* rhombohedral U₃Cs₂Si₂O₁₃ (#166): r2SCAN volume 17.2 Å³/atom
* cubic Rb2GeF6 (Fm-3m): r²SCAN+rVV10 volume 16.4 Å³/atom; vs experiment: Rb2GeF6 (P63mc): volume = 16.35 Å³/atom (diffraction)
* tetragonal W₂HfO₆ (#136), without spin polarization: r2SCAN volume 11.6 Å³/atom
* monoclinic BiKP₂S₆ (#7): r²SCAN+rVV10 volume 23.9 Å³/atom; vs experiment: BiKP2S6 (P21): volume = 24.25 Å³/atom (293 K, diffraction)
* hexagonal SiP (silicon phosphide) (#194): r²SCAN+rVV10 volume 20.5 Å³/atom; vs experiment: SiP (Cmc21): volume = 20.64 Å³/atom (293 K, diffraction)
* orthorhombic MnLaCaO₄ (#39): r²SCAN+U+rVV10 volume 12.9 Å³/atom
* Fe2TiGa (Fm-3m): r2SCAN volume 13.2 Å³/atom; vs experiment: volume = 12.54 Å³/atom (diffraction)
* tetragonal PaScSr₂O₆ (#87): r2SCAN volume 14.6 Å³/atom
* tetragonal ZnAl₂S₄ (zinc thioaluminate) (#82): PBE volume 21.4 Å³/atom; vs experiment: ZnAl2S4 (Fd-3m): volume = 17.88 Å³/atom (diffraction)
* BaZn2Sb2 (P-3m1), no spin: r2SCAN volume 29.1 Å³/atom
* triclinic SeOBr₂ (selenium oxybromide) (#2): r²SCAN+D4 volume 27.8 Å³/atom
* trigonal KRb₂Cl₃ (#164): PBE volume 35.8 Å³/atom